DFT results

MgHg2S2Se [#156], (11-20) facet, 6.4 Å slab by PBE -> electron affinity 4.44 eV
Hf3ZrTi2N6 [P-1] by BLYP -> average DOS within approximately ±0.4 eV of the Fermi level 0.379 states/eV per atom
α-quartz BeF2, V_F⁰, 27-atom supercell by r2SCAN+rVV10 -> computed widest band gap in the vicinity of the Fermi level 5.237 eV, computed HOMO-LUMO gap 2.371 eV
WC-type NbN [#187], (11-20) facet, 11.8 Å slab by PBE -> average DOS within approximately ±0.2 eV of the Fermi level 0.428 states/eV per atom
Cd2Zn2TeSe3 [#160] by MACE-MPA-0+D3(BJ) (machine-learned potential) (remark: doubtful: the cell and its end members may not have kept one structure) -> excess enthalpy over a mechanical mixture of R3m CdZnTe2 and R3m CdZnSe2 34.23 meV per atom
MnVInB2 [C2/m] by revTPSS (remark: doubtful: it includes the strain energy of another functional's geometry) -> excess enthalpy over a mechanical mixture of Cmmm Mn2InB2 and Cmmm V2InB2 17.87 meV per atom
2H-SiGe by GFN1-xTB (tight binding) -> C44 29.89 GPa, Poisson's ratio νH in the Hill approximation 0.286, longitudinal sound speed in the polycrystalline material 5.909 km/s, transverse wave speed cT in a polycrystalline solid 3.236 km/s, Debye temperature from elastic wave velocities 376.9 K
Cd2GeSiO6 [R3] by HSE06 -> computed widest band gap in the vicinity of the Fermi level 3.811 eV, computed HOMO-LUMO gap 3.811 eV
InGaSe2 [P3m1], sheet, 2 layers by PBE0@PBE -> computed band gap 2.29 eV
Co2GaAl [#123], (110) facet, 6.0 Å slab by LDA -> work function φ 4.93 eV
Ge4S2SeTe [#8] by HSE06@PBE -> computed band gap 0.53 eV
CuSn4 [Ccce] by PBEsol -> E_form -0.02 eV atom⁻¹
GeNiSi [#216], (110) facet, 5.9 Å slab by PET-OMat-S (machine-learned potential) -> E_surf 1.00 J m⁻²
Ti4O5 [#87], N_O (5-fold site), 1 of 20 replaced by PBE -> substitutional energy 1.49 eV
GaSbSeTe2 [#44] by PET-OMat-S (machine-learned potential) -> E_form -0.10 eV atom⁻¹
4H-SnS2 [P63mc], sheet, 1 layer by SCAN -> ionisation energy 7.08 eV [observed: SnS2 (P-3m1): ionisation energy = 6.44 eV (single crystal, 300 K, slight surface contamination, possible band bending, XPS)]
Mg3Zn3SSe5 [Cm] by PBEsol+D3(BJ) (remark: doubtful: it includes the strain energy of another functional's geometry) -> E_form -0.88 eV atom⁻¹
EuCoPdAl9 [#187], V_Al⁰ (2-fold site), 24-atom supercell by PBEsol -> average DOS within approximately ±0.4 eV of the Fermi level 0.528 states/eV per atom, spin polarization near EF 51.32 %, cell spin magnetic moment 13.86 Bohr magnetons, largest local spin magnetic moment μ_spin 6.590 Bohr magnetons
ZnCdRh4O8 [#216] by PBEsol -> electron effective mass m* 0.93 m₀
IrNiGaBi [#31] by PET-OMat-S (machine-learned potential) -> G_VRH 40.89 GPa, polycrystalline Young's modulus (Hill) 110.2 GPa, Poisson's ratio νH in the Hill approximation 0.348, longitudinal sound speed in the polycrystalline material 3.819 km/s, transverse wave speed cT in a polycrystalline solid 1.846 km/s, Debye temperature from elastic wave velocities 234.3 K
K2PdO2 [#71], (010) facet, 7.9 Å slab by r2SCAN -> ionisation energy 2.19 eV
MgZnF4 [#65] by HSE06@PBE -> computed lowest direct bandgap 7.380 eV
zinc blende GaN, (110) facet, 6.4 Å slab by PBEsol -> E_surf 1.92 J m⁻²
Co3NiSi8 [#221] by PBE -> average DOS within approximately ±0.4 eV of the Fermi level 0.254 states/eV per atom
Sr3P4 [#1] by r2SCAN -> lattice constant a 5.859 Å, length of lattice vector b 7.742 Å, lattice parameter c 9.192 Å
TaSe2 [#194] by PBE+D3(BJ) -> lattice constant a 3.422 Å, lattice parameter c 12.68 Å [observed: a = 3.43, c = 12.71 Å (powder X-ray diffraction)]
pyrite-type SiP2 [Pa-3] by optB88-vdW -> average DOS within approximately ±0.4 eV of the Fermi level 0.119 states/eV per atom
rutile-type MnF2, Ni_Mn, 1 of 8 replaced by r2SCAN (remark: doubtful) -> substitutional energy 2.02 eV
Ta3Al5 [#123], Si_Al (next to 8 Al and 4 Ta), 5% Si doping by PBEsol -> average DOS within approximately ±0.4 eV of the Fermi level 0.444 states/eV per atom
In2Al2N3P [#8], S_N (next to 2 Al), 1 of 12 replaced by PBEsol -> substitutional energy 0.22 eV
In5AlAsNSb4 [Pm] by PBE -> excess enthalpy over a mechanical mixture of Pm In5AlAs2Sb4 and Pm In5AlN2Sb4 17.80 meV per atom
Y2LaScSi4O14 [#5] by PBEsol -> directionally averaged hole effective mass (harmonic mean) 2.422 m₀